Calculated properties

Crystal & Symmetry & System & Functional & Cell volume per atom [Å³/atom] & lab value \\
\hline
Lu$_{2}$NO & #227 & - & r2SCAN & 13.1 & - \\
AgTaF$_{6}$ (silver hexafluorotantalate) & #132 & - & HSE06 & 15.7 & volume 14.98 Å³/atom (diffraction) \\
PbCuOS & #129 & - & rev-vdW-DF2 & 20.7 & - \\
Ni$_{5}$Pt$_{2}$Fe$_{3}$ & #123 & - & SevenNet-l3i5 (machine-learned potential) & 12.1 & - \\
YBa$_{4}$SbSe$_{8}$ & #65 & - & MACE-MPA-0 (machine-learned potential) & 35.0 & - \\
SnZnO$_{2}$ & #74 & - & r2SCAN+D3(BJ) & 16.5 & - \\
KAlSe2 & I-42d & at 6 GPa & LDA & 22.7 & - \\
InNi$_{3}$Y$_{2}$Ge$_{4}$ & #115 & - & HSE06 & 17.1 & - \\
PbMg$_{4}$ & #164 & - & r2SCAN-L & 24.0 & - \\
In & I4/mmm & +1% uniaxial strain along [001] & PBEsol & 25.7 & unstrained In (I4/mmm): volume 26.02 Å³/atom (diffraction) \\
MnTiTe$_{4}$ & #164 & under biaxial strain of +1.5% in the (0001) plane & r2SCAN+rVV10 & 27.6 & - \\
Co$_{2}$Fe$_{2}$Mn$_{3}$ & #160 & - & PBEsol & 10.1 & - \\
GaAg$_{2}$Au$_{2}$ & #127 & -2% uniaxial strain parallel to [110] & r2SCAN & 18.5 & - \\
Co$_{2}$CrV$_{5}$Mo$_{4}$ & #12 & - & PET-OMat-S (machine-learned potential) & 13.6 & - \\
Au$_{2}$Pd & #63 & - & EAM (force field) & 16.2 & - \\
TaSiC2 & P3m1 & +0.8% biaxial strain in the (0001) plane & PET-MAD-S 1.6 (machine-learned potential) & 12.4 & - \\